{"formula": "3C-SiC", "sg": "F-43m", "case": "+2% uniaxial strain along [110]", "xc": "Vashishta (force field)", "average volume per atom [Å3/atom]": 10.4, "expt.": "unstrained SiC (F-43m): volume 10.35 Å³/atom (diffraction)"}
{"formula": "GaAuPdSb", "sg": "P3m1", "xc": "WC", "average volume per atom [Å3/atom]": 19.9}